FeCoBa4N4 [Cm, no. 8]
functional: r2SCAN
volume: 20.8 Å³/atom

Rh2BaSiS6 [P-1, no. 2]
functional: r2SCAN
volume: 22.2 Å³/atom

Co15P49 [R-3]
functional: r2SCAN
volume: 14.3 Å³/atom

CrBi2SbS6 [P21/m, no. 11]
functional: r²SCAN+rVV10
volume: 23.6 Å³/atom

Al4Ni2BaLiO11 [R-3m, no. 166]
functional: r2SCAN
volume: 9.8 Å³/atom

FeTlO3 [P63/mmc, no. 194]
functional: r²SCAN+rVV10
volume: 12.4 Å³/atom
experiment: FeTlO3 (Pnma): volume = 11.28 Å³/atom (diffraction)

indium nitride [P42/mnm, no. 136]
functional: r2SCAN
volume: 16.3 Å³/atom
experiment: InN (P63mc): volume = 15.39 Å³/atom (diffraction)

NbLa2Ba2As5 [C2, no. 5]
functional: r2SCAN
volume: 30.1 Å³/atom

TiMgLuH7 [C2221, no. 20]
functional: r²SCAN+rVV10
volume: 8.1 Å³/atom

LaGe3N5 [P212121, no. 19]
functional: r2SCAN
volume: 13.5 Å³/atom

Ni2CuO3 [Ama2, no. 40]
functional: HSE06
volume: 9.4 Å³/atom

infinite-layer SrCuO2 [P4/mmm]
functional: r²SCAN+U
volume: 13.2 Å³/atom

TcTiCa2O6 [P21/c, no. 14]
functional: r2SCAN
volume: 11.4 Å³/atom

Zr2Li7O9 [Cm, no. 8]
functional: r²SCAN+rVV10
volume: 9.5 Å³/atom

Cu2MgZrS4 [I-4]
functional: r2SCAN
volume: 20.6 Å³/atom

GeRuO4 [P21/c, no. 14]
functional: r²SCAN+U
volume: 10.0 Å³/atom

TiY2Na3Se6 [P-3m1, no. 164]
functional: r2SCAN
volume: 24.3 Å³/atom

scandium fluoride [P2221, no. 17]
functional: r2SCAN
volume: 12.3 Å³/atom
experiment: ScF3 (Pm-3m): volume = 16.15 Å³/atom (300 K, diffraction)

ordered In0.5Al0.5BO3 [C2/c, no. 15]
functional: r2SCAN
volume: 8.3 Å³/atom

CoGeMoSe6 [P1]
functional: r²SCAN+rVV10
volume: 23.0 Å³/atom

Ir27Ni18PaTh8 [Amm2, no. 38]
functional: r2SCAN
volume: 16.0 Å³/atom

PtY3Gd3Sr4Ba3Te12 [R3, no. 146]
functional: r2SCAN
volume: 35.7 Å³/atom

GaNi3P3 [Pmm2, no. 25]
functional: r²SCAN+rVV10
volume: 15.0 Å³/atom

BiPaO4 [I41/amd]
functional: HSE06
volume: 13.5 Å³/atom

NbTi [P-3c1, no. 165]
functional: r2SCAN
volume: 17.8 Å³/atom

Mn2TaGeC2 [P63/mmc, no. 194]
functional: r2SCAN
volume: 11.7 Å³/atom

ordered Mg0.25Zn0.75Se [Pmn21, no. 31]
functional: r2SCAN
volume: 23.6 Å³/atom

Sr3ScTiO6 [R-3c]
functional: r2SCAN
volume: 13.8 Å³/atom

W2Au3P5 [R-3m]
functional: r²SCAN+rVV10
volume: 17.0 Å³/atom

GaAu3ZnSe4 [Pm, no. 6]
functional: r²SCAN+rVV10
volume: 22.3 Å³/atom

ZrErSbO5 [Pcca, no. 54]
functional: r²SCAN+rVV10
volume: 13.2 Å³/atom

orthorhombic germanium disulfide [Fdd2, no. 43]
functional: r²SCAN+rVV10
volume: 25.3 Å³/atom
experiment: volume = 24.82 Å³/atom (diffraction)